DFT results

## Gd(NO3)(OH)2 (P2_1, no. 4)
r²SCAN+rVV10 results
density: 4.77 g/cm3
energy relative to the most stable decomposition products: -48 meV atom⁻¹
E_coh: 4.77 eV per atom

## cubic NbC, compare: mixture
DFT-PBE results
DFT-PBE atomic volume: 11.28 A^3/atom
GGA-PBE formation energy E_form: -0.543 eV per atom
expt.: volume = 11.16 Å³/atom (diffraction), formation enthalpy = -33.6 kcal/mol (NaCl type, 298 K)

## Na4MoO5 (C2/c, no. 15)
DFT-PBE results
magnetic moment per atom: 0.00 Bohr magnetons per atom

## Gd2O3 (Pnma, no. 62)
DFT-r2SCAN results
max. atomic moment: 6.87 μB
magnetization: 0.00 T
lowest energy among non-FM spin configurations, referenced to FM: -4 meV per magnetic atom

## MnFeVO4 (Imma)
r²SCAN+U results
magnetic moment per atom: 0.29 Bohr magnetons per atom

## Co4ZnAl3 (Im-3m, no. 229), compare: mixture
DFT (LDA) results
V_LDA: 10.89 A^3/atom
LDA formation energy: -0.529 eV per atom

## Fe4CoIr3 (P4/mmm, no. 123)
DFT-PBE results
magnetic moment per atom: 0.00 Bohr magnetons per atom

## Na2CrMoS4 (R-3m, no. 166)
DFT-r2SCAN results
max. atomic moment: 2.87 μB
magnetization: 0.47 T

## TlLuMg3S5 (P2/m)
r²SCAN+rVV10 results
volume: 20.3 A^3/atom

## Mn2MoO4 (P4_122, no. 91)
r²SCAN+U results
calculated energy band gap: 0.98 eV

## Mn5F6 (P-31m, no. 162)
r²SCAN+U results
ΔE_f: -2.02 eV per atom

## LiInSi2O6 clinopyroxene
DFT-HSE06 results
calculated minimum direct band gap: 5.82 eV
density: 4.02 g/cm3
energy relative to the most stable decomposition products: 5 meV atom⁻¹

## CuMn4S8 (R-3, no. 148)
DFT-r2SCAN results
ΔE_f: -0.56 eV per atom

## Li10Be2O7 (P-1, no. 2)
DFT-PBE results
volume: 8.4 A^3/atom

## SmTl (P4/mmm, no. 123)
DFT-PBE results
density: 10.26 g/cm3
energy relative to the most stable decomposition products: -32 meV atom⁻¹
DOS at the Fermi level: 0.70 per eV per atom

## Ta3B2C2 (Immm, no. 71)
DFT-PBE results
ΔE_f: -0.12 eV per atom

## Na2PdBr5 (P-1), gap: HSE06, wavelength: 589, thickness: 500
r²SCAN+rVV10 with independent particles and HSE06's gap, where absorption reaches 1 per μm results
remark: by direct transitions alone, 0.15 eV above the indirect gap
optical absorption edge taken at α = 1 μm⁻¹: 1.03 eV

## Na2ZnCo2O5 (P2_1/m, no. 11)
DFT-r2SCAN results
magnetic moment per atom: 0.00 Bohr magnetons per atom

## Na4MnFeO6 (C2, no. 5)
r²SCAN+U results
ΔE_f: -1.78 eV per atom

## NaSrSb (Pnma)
r²SCAN+rVV10 results
ΔE_f: -1.02 eV per atom

## LuPdIn (P-62m, no. 189)
DFT-r2SCAN results
K_0: 101 GPa

## FrBa2NpO6 (P2_1, no. 4), ISPIN = 1
DFT-r2SCAN results
calculated minimum direct band gap: 1.39 eV

## Bi2CdMnO6 (R3, no. 146)
r²SCAN+rVV10 results
max. atomic moment: 2.51 μB
magnetization: 0.00 T
lowest energy among non-FM spin configurations, referenced to FM: -6 meV per magnetic atom

## Yb2Al4O (P-6m2, no. 187)
DFT-r2SCAN results
ΔE_f: -1.03 eV per atom

## SrP2O6 (C2, no. 5)
DFT-r2SCAN results
magnetic moment per atom: 0.00 Bohr magnetons per atom

## delafossite LaCuO2 (R-3m)
DFT-r2SCAN results
density: 5.38 g/cm3
energy relative to the most stable decomposition products: 19 meV atom⁻¹
E_coh: 5.87 eV per atom

## SrRe4Si2 (Cmmm, no. 65), ISPIN = 1
DFT-PBE results
K_0: 132 GPa

## ZrBH (R-3m, no. 166)
DFT-PBE results
K_0: 184 GPa

## KMnSe2 (I-4m2)
DFT-PBE results
ΔE_f: -0.68 eV per atom

## Ag(BF4)F (P4/n)
DFT-PBE results
max. atomic moment: 0.20 μB
magnetization: 0.00 T
lowest energy among non-FM spin configurations, referenced to FM: -7 meV per magnetic atom

## Pr3Pt3Bi4 (I-43d, no. 220), compare: mixture
DFT (LDA) results
remark: 4f levels left out
V_LDA: 24.81 A^3/atom
LDA formation energy: -0.875 eV per atom

## Ta3Fe2Si3 (P6_3/mcm, no. 193)
DFT-PBE results
volume: 14.1 A^3/atom